Computed values

When Al5N2P2Sb [R3m, rhombohedral] (lattice parameters set to Ga5N2P2Sb values) is calculated with r2SCAN, the average nearest-neighbor distance ⟨dNN⟩ is 2.140 Å and the mean first-shell distance at the Al site is 2.190 Å.

We ran r2SCAN on Co7Ir [P-6m2, hexagonal] and found that its theoretical electronic band gap is 0.0 eV.

When Ba6HfO14Sn3 [Amm2, orthorhombic] is calculated with r2SCAN, the volume is 16 Å3/atom.

When IrSbU [F-43m, cubic] is calculated with BEEF-vdW (remark: without LO-TO splitting), the highest phonon wavenumber at q = 0 (without LO–TO splitting) is 144 cm-1.

We ran SevenNet-l3i5 (machine-learned potential) on Li3NpSe4 [Fmmm, orthorhombic] and found that its shear modulus (VRH average) is 21.12 GPa, its Hill-averaged Young's modulus is 54.04 GPa, its ν_VRH is 0.280, its isotropic aggregate VP is 3.501 km s⁻¹, its shear sound speed (polycrystalline) is 1.937 km s⁻¹ and its Debye temperature from elastic wave velocities is 232.3 K.

When 2H delafossite AgAlO2 ((11-20) plane strained biaxially by +2.4%, remaining dimensions unchanged) is calculated with MS0, the theoretical minimum direct band gap is 2.613 eV.

When Zr8Cr [I4/mmm] is calculated with PBEsol, the enthalpy of formation is 0.1 eV atom⁻¹.

When BrF2Rb [R-3m, rhombohedral] (lattice parameters set to CsBrF2 values) is calculated with MGGAC, the electron effective mass is 1.26 m_e.

When monoclinic Ga2O3 is calculated with LDA, the volume is 10 Å3/atom. In experiments on it, the volume is 10.44 Å³/atom (273 K, diffraction).

When orthorhombic S3Sb2 is calculated with rev-vdW-DF2, the strong-absorption edge at α = 10 × 10⁴ cm⁻¹ is 1.569 eV, the reflectance at 589 nm is 49.40 %, the n at 589 nm is 5.285, the imaginary part of the refractive index at 589 nm is 1.509 and the imaginary part of the refractive index at 193 nm is 1.827. In the lab, it shows a refractive index of 3.308 (at 1550 nm, crystalline state, ellipsometry).

We ran r2SCAN+rVV10 on Co2Mn2NiPdPt2 [C2/m, monoclinic] and found that its net magnetization is 1.7 Bohr magnetons per atom.

When CoAuAg4Sn6 [P-3m1] is calculated with r2SCAN, the enthalpy of formation is 0.1 eV atom⁻¹.

We ran PBEsol on Cu2Sb-type AlGeMn (-1% [100] uniaxial strain) and found that its lattice constant c is 5.834 Å, its crystallographic density Dx is 5.966 g/cm³, its average nearest-neighbor distance ⟨dNN⟩ is 2.499 Å, its minimum first-shell coordination distance d_min of Ge is 2.489 Å, its maximum first-shell bond length around germanium is 2.718 Å and its mean ε_trans is 0.357 %. When unstrained AlGeMn (Cu2Sb type, P4/nmm) is measured, c = 5.93 Å. When unstrained AlGeMn (tetragonal, P4/nmm) is measured, the density is 5.65 g/cm³.

When Zr4MoGa [P4/mcc] is calculated with vdW-DF-cx, the electronic DOS in a window of about ±0.4 eV centered on the Fermi energy is 1.085 states/eV per atom.

When Ca2Ni3As [R-3m] is calculated with TM, the electronic DOS in a window of about ±0.2 eV centered on the Fermi energy is 0.565 states/eV per atom.

When Mo2Se6W [C2/m, monoclinic] is calculated with HSE06, the theoretical electronic band gap is 0.0 eV.